Simulation summary

- chalcopyrite LiGaTe<sub>2</sub> (space group I-42d, No. 122): evGW0 from r²SCAN least direct gap by evGW0 3.10 eV [observed: band gap = 2.31 eV (chalcopyrite)]
- HgCd4Te5 (space group R3m): evGW0 from r²SCAN least direct gap by evGW0 1.09 eV [observed: HgCd4Te5 (alloy, F-43m): band gap = 1.05 eV (300 K, optical transmission)]
- CsCd<sub>4</sub>As<sub>3</sub> (space group P4/mmm, No. 123): evGW0 from r²SCAN least direct gap by evGW0 0.94 eV
- zinc blende BeSe (space group F-43m, No. 216): evGW0 from r²SCAN least direct gap by evGW0 6.20 eV [observed: smallest direct gap = 5.5 eV (zincblende, direct gap at zone centre)]